Computed values

According to PBE, B substituting for Ge in Ge3C5 [P-43m] (1 in 24) has a unit-cell edge length a of 4.337 angstrom, an avg. dopant–NN distance (4 neighbors) of 1.745 angstrom and a relative variation of the volume per atom of -1.647 %.
At the PBE level, the point defect Bi_Ni in NiS [R-3m] (1 out of 14) shows a unit-cell edge length a of 3.509 angstrom, a lattice parameter c of 7.996 angstrom, an avg. dopant–NN distance (6 neighbors) of 2.817 angstrom and a relative variation of the volume per atom of 6.508 %.
According to PBE, tetrataenite (NiFe) has a unit-cell edge length a of 2.518 angstrom, a lattice parameter c of 3.572 angstrom, a crystal density of 8.397 g/cc, a mean nearest-neighbor separation of 2.518 angstrom and a closest atom–atom distance of 2.518 angstrom. When it is measured, a = 2.533, c = 3.582 Å (diffraction). When NiFe (tetrataenite, P4/mmm) is measured, the density is 8.28 g/cm³.
According to PBE, S substituting for Se in rock-salt LaSe [Fm-3m] (1 in 16) has a unit-cell edge length a of 6.091 angstrom, an avg. dopant–NN distance (6 neighbors) of 2.967 angstrom and a relative variation of the volume per atom of -0.657 %.
At the PBEsol level, Nowotny–Juza LiZnAs shows a unit-cell edge length a of 5.882 angstrom, a crystal density of 4.806 g/cc, a mean nearest-neighbor separation of 2.547 angstrom and an avg. distance from As to its 8 NNs of 2.547 angstrom. In experiments on it, a = 5.94 Å (powder) and the density is 4.58 g/cm³ (zincblende).
According to PBEsol, a sheet of HfZr₂TaS₈ has a unit-cell edge length a of 6.126 angstrom, a lattice parameter b of 7.071 angstrom and a thickness between the outermost atoms of 2.997 angstrom.
According to PBEsol, AuAlAsBr [Cc] has a unit-cell edge length a of 9.511 angstrom, a lattice parameter b of 9.120 angstrom, a lattice parameter c of 6.441 angstrom, a crystal density of 5.651 g/cc, a mean nearest-neighbor separation of 2.445 angstrom and a conventional unit cell angle β of 127.2 °.
According to PBEsol, the point defect Pb_Al (next to 9 Al and 5 Ru) in Ru₂Al₃ [I4/mmm] (1 out of 15) has a unit-cell edge length a of 3.092 angstrom, a lattice parameter c of 14.50 angstrom, an avg. dopant–NN distance (14 neighbors) of 2.855 angstrom and a relative variation of the volume per atom of 3.079 %.
According to PBE, a sheet of GeSb₂Te₄ has a unit-cell edge length a of 4.258 angstrom and a thickness between the outermost atoms of 11.12 angstrom.
According to PBEsol, SnO₂ [P3₁21] has a unit-cell edge length a of 5.227 angstrom, a lattice parameter c of 6.258 angstrom, a crystal density of 5.070 g/cc, a mean nearest-neighbor separation of 1.957 angstrom and a closest atom–atom distance of 1.957 angstrom. Experiment gives SnO2 (cassiterite, P42/mnm) a density of 6.95 g/cm³ (single crystal).
At the PBE level, the point defect Zn_Ge in Al₆SiGe [P-6m2] (with 25% zinc) shows a unit-cell edge length a of 5.668 angstrom, a lattice parameter c of 4.777 angstrom, an avg. dopant–NN distance (12 neighbors) of 2.845 angstrom and a relative variation of the volume per atom of -0.716 %.
At the PBEsol level, TiSn₃S₆Se₂ [Cm] shows a unit-cell edge length a of 12.35 angstrom, a lattice parameter b of 7.515 angstrom and a lattice parameter c of 7.178 angstrom.
According to PBE, the point defect S_F (next to 3 Ca, 6 F and 1 Pb) in Ca₃PbF₈ [Cmmm] (1 out of 16) has a unit-cell edge length a of 8.314 angstrom, a lattice parameter b of 11.60 angstrom, a lattice parameter c of 3.979 angstrom, an avg. dopant–NN distance (10 neighbors) of 2.910 angstrom and a relative variation of the volume per atom of 6.619 %.
At the PBEsol level, NiAs-type ZrTe [P6₃/mmc] shows a unit-cell edge length a of 3.698 angstrom and a lattice parameter c of 7.857 angstrom. In experiments on it, a = 3.953, c = 6.647 Å (NiAs type).
At the PBE level, the point defect In_Zn in ZnTe (1 out of 16) shows a unit-cell edge length a of 6.234 angstrom, an avg. dopant–NN distance (4 neighbors) of 2.944 angstrom and a relative variation of the volume per atom of 2.670 %.
At the PBEsol level, Fe₂Co₂PtNi₇ [Pmm2] shows a unit-cell edge length a of 3.535 angstrom, a lattice parameter b of 3.538 angstrom and a lattice parameter c of 10.53 angstrom.
According to r2SCAN, the point defect In_Si in Mg₂SiGeO₆ [R3] (1 out of 4) has a unit-cell edge length a of 4.922 angstrom, a lattice parameter c of 13.74 angstrom, an avg. dopant–NN distance (6 neighbors) of 2.107 angstrom and a relative variation of the volume per atom of 4.333 %.
According to PBEsol, BN [Cmc2₁] (+1.6% biaxial strain in the (11-20) plane) has a unit-cell edge length a of 2.535 angstrom, a lattice parameter b of 4.474 angstrom and a lattice parameter c of 4.273 angstrom.
At the PBEsol level, Ti₂InC MAX phase shows a unit-cell edge length a of 3.108 angstrom and a lattice parameter c of 14.03 angstrom. As measured, it has a = 3.13, c = 14.06 Å (MAX phase).
According to r2SCAN, the point defect N_O in CsOs₂O₆ [I4₁/amd] (1 out of 24) has a unit-cell edge length a of 7.177 angstrom, a lattice parameter c of 10.15 angstrom, an avg. dopant–NN distance (2 neighbors) of 1.779 angstrom and a relative variation of the volume per atom of -0.044 %.
At the rev-vdW-DF2 level, WMo3Se2Te6 [Pmm2] shows a unit-cell edge length a of 3.478 angstrom, a lattice parameter b of 13.89 angstrom and a lattice parameter c of 6.020 angstrom.
At the PBEsol level, Te substituting for S in a sheet of WS2 (1 in 24) shows a unit-cell edge length a of 3.157 angstrom, a thickness between the outermost atoms of 3.592 angstrom, an avg. dopant–NN distance (3 neighbors) of 2.708 angstrom and an areal strain based on area per atom of 0.707 %.
According to rVV10, W₄Se₅Te₃ [Pm] has a unit-cell edge length a of 5.940 angstrom, a lattice parameter b of 3.442 angstrom and a lattice parameter c of 13.74 angstrom.
According to r2SCAN, marcasite-type OsP₂ has a unit-cell edge length a of 5.100 angstrom, a lattice parameter b of 5.910 angstrom, a lattice parameter c of 2.945 angstrom, a crystal density of 9.436 g/cc, a mean nearest-neighbor separation of 2.277 angstrom and a closest atom–atom distance of 2.237 angstrom. When it is measured, a = 5.101, b = 5.902, c = 2.918 Å (on the paper's own axes) and the density is 9.531 g/cm³ (loellingite, 298 K).
At the PBE level, Ga substituting for Ge (site 1 of 5) in Ge5SiN8 [Pm] (1 in 10) shows a unit-cell edge length a of 8.089 angstrom, a lattice parameter b of 3.078 angstrom, a lattice parameter c of 8.060 angstrom, an avg. dopant–NN distance (4 neighbors) of 1.909 angstrom and a relative variation of the volume per atom of 0.983 %.
At the r2SCAN level, WMo [Imma] shows a unit-cell edge length a of 3.161 angstrom, a lattice parameter b of 4.475 angstrom, a lattice parameter c of 8.951 angstrom, a crystal density of 14.68 g/cc, a mean nearest-neighbor separation of 2.739 angstrom and a closest atom–atom distance of 2.739 angstrom.
According to r2SCAN, Mg₄SnGeSi₂N₈ [P1] has a unit-cell edge length a of 5.153 angstrom, a lattice parameter b of 5.491 angstrom and a lattice parameter c of 6.586 angstrom.
At the r2SCAN level, Ti₂GeSi₃ [P2/c] shows a unit-cell edge length a of 4.837 angstrom, a lattice parameter b of 8.327 angstrom, a lattice parameter c of 4.932 angstrom and a conventional unit cell angle β of 119.3 °.
According to LDA, NiSiAs [F-43m] has a unit-cell edge length a of 5.580 angstrom, a crystal density of 6.181 g/cc, a mean nearest-neighbor separation of 2.416 angstrom and a closest atom–atom distance of 2.416 angstrom.
According to PBE, a sheet of SnSb₂Te₄ has a unit-cell edge length a of 4.359 angstrom and a thickness between the outermost atoms of 11.12 angstrom.
According to r²SCAN+D3(BJ), Ga₂TeSe [P-6m2] has a unit-cell edge length a of 3.921 angstrom and a lattice parameter c of 16.54 angstrom.
According to PBE, rock salt ScN [Fm-3m] has a unit-cell edge length a of 4.518 angstrom, a crystal density of 4.248 g/cc, a mean nearest-neighbor separation of 2.259 angstrom and an avg. distance from Sc to its 6 NNs of 2.259 angstrom. Experimentally, it has a = 4.501 Å (rock-salt, relaxed) and a density of 4.34 g/cm³ (NaCl type, 298 K).